o'-diphosphorus pentoxide | DD-r2SCANH | calculated energy band gap 10.0 eV [expt.: P2O5 (amorphous): optical gap 8.6 eV (UV absorption edge)]
CdBr (R-3m, #166) | HSE06 | calculated energy band gap 2.4 eV
Mo3Fe2AgO12 (P-1, #2) | r2SCAN+U | calculated energy band gap 0.8 eV
double perovskite OsPr2LiO6 | HSE06 (remark: 4f levels left out) | calculated energy band gap 2.4 eV
c-hafnium(IV) nitride | HSE06 | calculated energy band gap 1.9 eV [expt.: band gap 2.05 eV (soft X-ray absorption and emission spectroscopy)]
ZnMnSb (P21/m, #11) | r2SCAN | calculated energy band gap 0.0 eV
GaZn2AgS4 (I-4, #82) | HSE06 | calculated energy band gap 2.5 eV
Ca5BaO6 (C2/m, #12) | HSE06 | calculated energy band gap 4.8 eV
pyrite-type GeN2 | HSE06 | calculated energy band gap 3.9 eV
ordered BeTe0.5Se0.5 (I-42d, #122) | HSE06+D3 | calculated energy band gap 2.8 eV
Al2CS (P-3m1) | HSE06 | calculated energy band gap 3.4 eV
HgSb4Te7 (P-3m1, #164) | HSE06+D3 | calculated energy band gap 0.0 eV
SnAlGaTe (Cc, #9) | HSE06 | calculated energy band gap 1.2 eV
CdAg2SiTeS3 (Cm, #8) | DD-RSH-CAM with spin-orbit coupling | calculated energy band gap 1.8 eV
ZrSmF7 (P21, #4) | HSE06 (remark: 4f levels left out) | calculated energy band gap 8.4 eV
calcite-type indium borate (R-3c, #167) | r2SCANh | calculated energy band gap 4.6 eV [expt.: band gap 5.4 eV (powder)]